Computed values

intermetallic RuCu2Al (F-43m) | LDA+SOC | DOS near E_F (about ±0.2 eV) 0.379 states/eV per atom
Mn2GaGe (I4mm) | WC (remark: doubtful: the result may owe much to the strain of another method's geometry) | DOS near E_F (about ±0.2 eV) 0.926 states/eV per atom | Fermi velocity averaged over the Fermi surface 2.512 10⁵ m/s | spin polarisation in the vicinity of the Fermi level -21.03 % | largest atomic spin magnetic moment 2.805 Bohr magnetons
intermetallic LuIr4Au (F-43m) | WC | DOS near E_F (about ±0.2 eV) 1.119 states/eV per atom
Mn (R-3m), -1% biaxial strain parallel to (0001) | MS-B86bl | DOS near E_F (about ±0.2 eV) 1.284 states/eV per atom | Fermi velocity averaged over the Fermi surface 3.017 10⁵ m/s | strain energy E_s 5.012 meV per atom | mean biaxial stress (tension positive) -6.046 GPa
PtTaSe3Te (Cm), -3.6% biaxial strain parallel to (100) | r2SCAN+D3(BJ) (remark: doubtful: the average over energy may be far from the value at the Fermi level itself, and can even change the other way) | DOS near E_F (about ±0.2 eV) 0.559 states/eV per atom
WSi (tungsten silicide) (P4/nmm) | LAK | DOS near E_F (about ±0.2 eV) 0.220 states/eV per atom | Fermi velocity averaged over the Fermi surface 5.255 10⁵ m/s
D022 Pd3Ta (I4/mmm), +1.5% biaxial strain parallel to (001) | GGA-PBEsol | DOS near E_F (about ±0.2 eV) 0.368 states/eV per atom | Fermi velocity averaged over the Fermi surface 5.204 10⁵ m/s | strain energy E_s 6.983 meV per atom | mean biaxial stress (tension positive) 4.745 GPa
In3GaSb4 (indium gallium antimonide) (R-3m) | AM05 | DOS near E_F (about ±0.2 eV) 0.631 states/eV per atom
ScTiAg (P4/nmm) | BEEF-vdW | DOS near E_F (about ±0.2 eV) 1.065 states/eV per atom
SrAuSi (strontium gold silicide) (P6_3/mmc) | HISS | DOS near E_F (about ±0.2 eV) 0.568 states/eV per atom
L21 AlCo2Ta, -0.75% biaxial strain parallel to (001) | M06-SX | DOS near E_F (about ±0.2 eV) 0.130 states/eV per atom | spin polarisation in the vicinity of the Fermi level 68.91 % | largest atomic spin magnetic moment 1.407 Bohr magnetons; vs lab value: unstrained AlCo2Ta (Fm-3m): ordered moment = 0.75 μB (for Co)
Hf3ZrN4 (hafnium zirconium nitride) (Pmmm) | r²SCAN | DOS near E_F (about ±0.2 eV) 0.299 states/eV per atom
intermetallic BaPdZn2 (R-3m), +2.4% biaxial strain parallel to (0001) | DFT-LDA | DOS near E_F (about ±0.2 eV) 0.573 states/eV per atom | Fermi velocity averaged over the Fermi surface 5.133 10⁵ m/s | strain energy E_s 12.50 meV per atom | mean biaxial stress (tension positive) 3.677 GPa
intermetallic Zr2Al (P6_3/mmc), at the lattice parameters of Ti2Al | DFT-LDA | DOS near E_F (about ±0.2 eV) 0.757 states/eV per atom
intermetallic CaZnSn (P6_3/mmc) | HSE | DOS near E_F (about ±0.2 eV) 0.159 states/eV per atom
Ba5In (P4/mmm), -2.4% biaxial strain in the (100) plane | r²SCAN | DOS near E_F (about ±0.2 eV) 1.437 states/eV per atom | strain energy E_s 5.247 meV per atom | mean biaxial stress (tension positive) -0.612 GPa
intermetallic TiIr2In (I4/mmm), at the lattice parameters of HfIr2In | r²SCAN | DOS near E_F (about ±0.2 eV) 0.285 states/eV per atom | Fermi velocity averaged over the Fermi surface 6.871 10⁵ m/s | ħω_p,c 7.592 eV | ρ × λ parallel to the c axis 6.191 10⁻¹⁶ Ω m²
C15 V2Ta | GGA-PBEsol | DOS near E_F (about ±0.2 eV) 1.514 states/eV per atom | shear modulus (VRH average) 40.29 GPa | Young's modulus E in the Hill approximation 113.7 GPa | elastic stiffness constant C11 277.3 GPa | elastic stiffness constant C12 180.1 GPa | elastic stiffness constant C44 35.52 GPa; vs lab value: shear modulus = 47.8 GPa (10 K, resonant ultrasound spectroscopy); V2Ta (alloy, Im-3m): Young's modulus = 143.8 GPa (295 K, resonant ultrasound spectroscopy)
intermetallic NbTaV (Imma), shear strain of +4.5% between the [100] and [001] directions | GGA-PBEsol | DOS near E_F (about ±0.2 eV) 1.253 states/eV per atom | strain energy E_s 5.478 meV per atom | shearing stress 2.301 GPa
intermetallic BaAgSn3 (I4mm) | PBEsol+U | DOS near E_F (about ±0.2 eV) 0.265 states/eV per atom
intermetallic LaPt4Al3 (R-3m) | optB88-vdW | DOS near E_F (about ±0.2 eV) 0.288 states/eV per atom
intermetallic VZn3Cu2 (P4/mmm) | WC | DOS near E_F (about ±0.2 eV) 0.437 states/eV per atom
HfVSi (hafnium vanadium silicide) (P4/nmm) | GGA-PBEsol | DOS near E_F (about ±0.2 eV) 0.447 states/eV per atom | Drude plasma energy ħω_p averaged over directions 3.750 eV | in-plane Drude plasma frequency 4.161 eV | ħω_p,c 2.750 eV | bulk resistivity × MFP, directional mean 16.10 10⁻¹⁶ Ω m² | ρλ perpendicular to the c-axis 13.12 10⁻¹⁶ Ω m²
PdNiRh4La2B2 (I4/mmm) | PBEsol+SOC | DOS near E_F (about ±0.2 eV) 0.170 states/eV per atom